Simulation summary

Crystal; Space group; Case; Method; Volume [A^3/atom]; expt.
4H-Ge; P63/mmc; -3% biaxial strain in the (0001) plane; PET-OMAD-S (machine-learned potential); 21.8; unstrained Ge (Fd-3m): volume = 22.64 Å³/atom (298 K, diffraction)
Cu2F5Li; Cmcm, orthorhombic; +1.2% uniaxial deformation along [001]; GGA-PBEsol; 12.1; -